DFT results

Q: What does r2SCAN meta-GGA give for SnGeSi (P3m1)?
A: The lattice parameter a is 4.172 Å and the unit-cell parameter c is 10.24 Å.

Task: estimate the GGA-PBE result for a two-dimensional crystal of VMo2S4Se2 (Cm) (layer number N = 1) (remark: doubtful).
Answer: workfunction 5.4 eV

Task: estimate the GGA-PBE result for ordered Hf0.5Ti0.5Si2 (Amm2).
Answer: lattice parameter a 3.617 Å, unit-cell edge length b 3.612 Å, unit-cell parameter c 14.13 Å, calculated density 6.093 g/cm^3, mean distance to the closest neighbouring atom 2.537 Å and separation of the closest pair of atoms 2.408 Å

Task: estimate the HSE06 hybrid DFT result for a two-dimensional crystal of PtS2 (P-3m1) (thickness of 3 layers).
Answer: theoretical lowest direct band-gap energy E_dir 1.753 eV

Task: estimate the GGA-PBE result for the (110) surface plane of Ag (17.6 Å thick film).
Answer: density of electronic states g(E) within roughly 0.2 eV on either side of the Fermi level 0.280 states/eV per atom

In experiments on CaTe (Fm-3m), the optical gap is 4.1 eV.
Q: What does DFT-LDA give for rock-salt CaTe (Fm-3m)?
A: The theoretical energy gap is 1.2 eV.

Task: estimate the GGA-PBEsol result for the neutral v_{Si} defect (site 4 of 10) in Ge2Si5 (P1) (germanium-rich, 28 atoms/cell).
Answer: E_form 2.7 eV

Task: estimate the DFT-LDA result for SnCs4GeI7Cl5 (P1) (remark: doubtful: it includes the strain energy of another functional's geometry).
Answer: alloy formation enthalpy from the R-3m parent compounds Cs4SnGeCl12 and Cs4SnGeI12 27.72 meV atom⁻¹

Q: What does PBE+D3(BJ) give for the (100) surface plane of CdSb2 (Pna21) (17.0 Å thick film)?
A: The conduction band minimum below the vacuum level is 3.4 eV.

Task: estimate the r2SCAN meta-GGA result for the In_{Ge} defect (site 2 of 3) in SnGe3Si2N8 (Pm) (on 1 of 6 sublattice sites).
Answer: net spin magnetization integrated over the cell 1 μB and highest spin magnetic moment among all atomic sites 0.237 μB

Q: What does rSCAN give for the (110) surface of Ge (Ia-3) (9.8 Å film, hydrogen-capped)?
A: The conduction band minimum below the vacuum level is 4.4 eV.

Task: estimate the PBE+D3(BJ) result for a neutral Sb-on-Se antisite (3-fold site) in Sb2Se2Te (R3m) (35-atom cell).
Answer: mean outward relaxation of the nearest neighbours around the defect -0.040 Å and displacement d_max of the most displaced host atom 0.080 Å